Computed values

PtSn<sub>3</sub>O<sub>3</sub>(O<sub>2</sub>) (No. 7) | r2SCAN+rVV10 | volume: 14.4 Å3/atom
Mg<sub>3</sub>Co<sub>2</sub>H<sub>12</sub> (No. 115) | r2SCAN meta-GGA | volume: 7.5 Å3/atom
FeIr<sub>3</sub> (No. 139) | r2SCAN meta-GGA | volume: 13.8 Å3/atom
BeMnO<sub>2</sub> (No. 152) | r2SCAN+U | volume: 9.3 Å3/atom
PbSb<sub>2</sub>Te<sub>4</sub> (No. 164), no spin | r2SCAN meta-GGA | volume: 34.2 Å3/atom
cubic nickel diphosphide (No. 205) | r2SCAN meta-GGA | volume: 13.4 Å3/atom [observed: NiP2 (C2/c): volume = 14.50 Å³/atom (diffraction)]
MnAlB<sub>3</sub>O<sub>7</sub> (No. 12) | r2SCAN+U | volume: 8.2 Å3/atom
barium indium oxide (No. 97) | r2SCANh | volume: 16.9 Å3/atom [observed: Ba2In2O5 (Ima2): volume = 16.97 Å³/atom (diffraction)]
NiAlAsSe (No. 59) | r2SCAN+rVV10 | volume: 20.9 Å3/atom
InZr<sub>2</sub>SiN<sub>5</sub> (No. 13) | r2SCAN meta-GGA | volume: 12.5 Å3/atom
Mg<sub>4</sub>VO<sub>5</sub> (No. 166) | r2SCAN meta-GGA | volume: 9.4 Å3/atom
ScWGe₂ (P2₁/m, No. 11) | r2SCAN meta-GGA | volume: 16.9 Å3/atom
Pd5As3 (P21/m) | r2SCAN+rVV10 | volume: 16.0 Å3/atom
Ni<sub>4</sub>FeO<sub>5</sub> (No. 87) | r2SCAN+U | volume: 9.4 Å3/atom
Sn<sub>4</sub>As<sub>2</sub>Se (No. 2) | r2SCAN+rVV10 | volume: 24.9 Å3/atom
MnScN<sub>2</sub> (No. 59) | r2SCAN meta-GGA | volume: 10.4 Å3/atom
LiScGeS<sub>4</sub> (No. 62) | r2SCAN+rVV10 | volume: 20.7 Å3/atom
Ba2Ag2PbBi2Te4 (R-3m) | r2SCANh | volume: 36.6 Å3/atom
PbTiO<sub>2</sub> (No. 119) | r2SCAN+U+rVV10 | volume: 18.5 Å3/atom
Zr<sub>2</sub>AlSb<sub>2</sub> (No. 116) | r2SCAN+rVV10 | volume: 24.1 Å3/atom
Fr2AgInF6 (Fm-3m) | r2SCANh | volume: 19.0 Å3/atom
NaBaAlWO6 (P42/mmc) | r2SCAN meta-GGA | volume: 11.6 Å3/atom
ordered In<sub>0.8</sub>Al<sub>0.2</sub>N (No. 82) | r2SCAN meta-GGA | volume: 14.4 Å3/atom
Hf<sub>2</sub>GeO<sub>2</sub> (No. 194) | r2SCAN meta-GGA | volume: 14.6 Å3/atom
Cd<sub>3</sub>O<sub>2</sub>(TeO<sub>3</sub>) (No. 2) | r2SCAN+rVV10 | volume: 14.2 Å3/atom
Au4PCl (R-3m) | r2SCAN+rVV10 | volume: 24.3 Å3/atom
CuGaGeP3 (P2221), no spin | r2SCAN+rVV10 | volume: 18.9 Å3/atom
Zn<sub>3</sub>AlCrN<sub>4</sub> (No. 14) | r2SCAN meta-GGA | volume: 10.7 Å3/atom
C3Sb5As (P-1) | r2SCAN+rVV10 | volume: 23.0 Å3/atom
Zr<sub>3</sub>Ti<sub>3</sub>MnSb<sub>2</sub> (No. 189) | r2SCAN meta-GGA | volume: 19.9 Å3/atom
ordered BeGa<sub>0.5</sub>Al<sub>2.5</sub>SiN<sub>5</sub> (No. 4) | r2SCAN meta-GGA | volume: 9.7 Å3/atom
Ba<sub>3</sub>H<sub>4</sub> (No. 193) | r2SCAN meta-GGA | volume: 23.3 Å3/atom